{"compound": "CaO4Cl2", "system": "sheet", "method": "HSE06", "conduction band minimum below the vacuum level [eV]": 1.1}
{"compound": "K2PbHfSe4", "space_group": "P2/m", "system": "neutral Se interstitial, 32-atom cell", "method": "r2SCAN+rVV10", "calculated largest spacing between adjacent energy levels near the Fermi level [eV]": 0.767, "calculated gap between the highest occupied and lowest unoccupied levels [eV]": 0.767}
{"compound": "CsH2I", "space_group": "Pmmn, no. 59", "system": "chlorine on the iodine site, substituted fraction x = 1/8", "method": "SevenNet-0+D3(BJ) (machine-learned potential)", "remark": "doubtful: it relaxed to a cell whose proportions differ from the given one's by over 8%", "substitution energy [eV]": -0.5}
{"compound": "(100)-oriented MgSc2Sn2 surface", "space_group": "P4/mbm, no. 127", "system": "11.1-Å-thick slab", "method": "HSE06", "remark": "doubtful: it includes the strain energy of another functional's geometry", "specific surface energy [J m-2]": 1.2}
{"compound": "(001)-oriented Zr3Zn2O surface", "space_group": "P4132, no. 213", "system": "5.4-Å-thick slab", "method": "HSE06", "work function [eV]": 3.4}
{"compound": "YTi2Co3", "space_group": "P4/mmm", "system": "(110) surface, 4.2 Å film", "method": "BEEF-vdW", "remark": "doubtful: it includes the strain energy of another functional's geometry", "specific surface energy [J m-2]": 1.5}
{"compound": "(100)-oriented IrRhNi2 surface", "space_group": "I-4m2, no. 119", "system": "3.6-Å-thick slab", "method": "HISS+SOC", "work function [eV]": 5.1}
{"compound": "(100)-oriented CaPtCuGa2 surface", "space_group": "I-4m2, no. 119", "system": "8.2-Å-thick slab", "method": "BEEF-vdW", "remark": "doubtful: it includes the strain energy of another functional's geometry", "specific surface energy [J m-2]": 0.9}
{"compound": "CdMn2Br6", "system": "2D sheet", "method": "PBEsol", "lattice constant a [Å]": 6.678, "thickness between the outermost atoms [Å]": 3.033}
{"compound": "HfTiTaPd", "space_group": "P4mm, no. 99", "system": "tungsten on the titanium site, substituted fraction x = 1/8", "method": "HSE06", "average DOS within approximately ±0.4 eV of the Fermi level [states/eV per atom]": 0.694}
{"compound": "RuPdGaAl", "space_group": "Pmmm, no. 47", "system": "cadmium on the gallium site, substituted fraction x = 1/8", "method": "MACE-MPA-0 (machine-learned potential)", "substitution energy [eV]": 1.3}
{"compound": "palladium(II) selenite", "space_group": "C2/m, no. 12", "system": "2D sheet, 2 ML", "method": "HISS", "calculated E_g [eV]": 3.2, "expt.": "PdSeO3 (P21/m): optical gap 2.71 eV (nanostructure, 2 layers, UV-vis absorption)"}
{"compound": "(010)-oriented VMo2 surface", "space_group": "P21/m, no. 11", "system": "10.9-Å-thick slab", "method": "PET-OMAD-S (machine-learned potential)", "specific surface energy [J m-2]": 3.0}
{"compound": "CrB-type YSi", "space_group": "Cmcm", "system": "(001) surface, 17.1 Å film", "method": "r²SCAN", "⟨d_NN⟩ [Å]": 2.706, "distance between the top and bottom atomic planes of the slab [Å]": 15.47, "shortest interatomic distance [Å]": 2.404}
{"compound": "ScPtZn", "space_group": "P-62m, no. 189", "method": "LDA", "E_form [eV per atom]": -0.9}
{"compound": "(100)-oriented CaAuCuGe2 surface", "space_group": "I-4m2, no. 119", "system": "6.3-Å-thick slab", "method": "r2SCAN+SOC", "work function [eV]": 4.1}
{"compound": "Mg7CuPb4", "space_group": "Imm2, no. 44", "system": "pair arrangement: intermediate", "method": "HSE06", "remark": "doubtful: it includes the strain energy of another functional's geometry", "pair interaction energy (negative = attractive) [eV]": 0.129}
{"compound": "Ca2AgIn", "space_group": "Fm-3m", "system": "(110) surface, 10.5 Å film", "method": "r²SCAN", "average DOS within approximately ±0.2 eV of the Fermi level [states/eV per atom]": 0.665}
{"compound": "(11-20)-oriented ScCu4P2 surface", "space_group": "R-3m, no. 166", "system": "9.8-Å-thick slab", "method": "HSEsol", "work function [eV]": 4.4}
{"compound": "(001)-oriented YScN2 surface", "space_group": "I41/amd, no. 141", "system": "9.3-Å-thick slab", "method": "HISS", "remark": "doubtful: it includes the strain energy of another functional's geometry", "specific surface energy [J m-2]": 1.2}
{"compound": "Ru2CoAl3", "space_group": "P-3m1", "system": "(10-10) surface, 10.8 Å film", "method": "SOGGA", "remark": "doubtful: it includes the strain energy of another functional's geometry", "specific surface energy [J m-2]": 3.1}
{"compound": "(110)-oriented Sc2Zr2Ag surface", "space_group": "I4/mmm, no. 139", "system": "9.0-Å-thick slab", "method": "HSE06", "average DOS within approximately ±0.2 eV of the Fermi level [states/eV per atom]": 1.042}
{"compound": "(100)-oriented Cu2GaAsSe4 surface", "space_group": "I-42m, no. 121", "system": "14.2-Å-thick slab", "method": "PBEsol", "work function [eV]": 4.6}
{"compound": "TaIrCoAl", "space_group": "R3m, no. 160", "system": "cadmium on the aluminum site, substituted fraction x = 1/8", "method": "r²SCAN", "substitution energy [eV]": 2.3}
{"compound": "Fe2Ni9Cu", "space_group": "P4/mmm, no. 123", "system": "neutral antisite copper on the iron sublattice, 48-atom host supercell, chemical potentials taken from the elemental phases", "method": "PBEsol", "energy of formation [eV]": 0.5}
{"compound": "TiTaWAl", "space_group": "F-43m", "method": "HSE06", "remark": "doubtful: it includes the strain energy of another functional's geometry", "E_form [eV per atom]": -0.2}
{"compound": "(100)-oriented ZrTaSi surface", "space_group": "P4/nmm, no. 129", "system": "7.6-Å-thick slab", "method": "vdW-DF3-opt2", "remark": "doubtful: it includes the strain energy of another functional's geometry", "specific surface energy [J m-2]": 2.7}
{"compound": "BaSb", "space_group": "P-1", "method": "PBEsol", "cell volume per atom [Å^3/atom]": 38}
{"compound": "YSbO3", "space_group": "R3m, no. 160", "method": "rMGGAC", "conduction-band effective mass [m0]": 0.68}
{"compound": "plutonium(III) chloride", "space_group": "P63/m, no. 176", "method": "PBEsol", "net spin moment [μB/atom]": 1.2}
{"compound": "(100)-oriented FeCoHfSi2 surface", "space_group": "I-4m2, no. 119", "system": "3.8-Å-thick slab", "method": "HISS", "net spin moment [μB/atom]": 0.6}
{"compound": "Pt2Cu2Al", "space_group": "R-3m, no. 166", "system": "neutral aluminum monovacancy, 35-atom host supercell, chemical potentials taken from the elemental phases", "method": "PET-OMat-S (machine-learned potential)", "energy of formation [eV]": 1.2}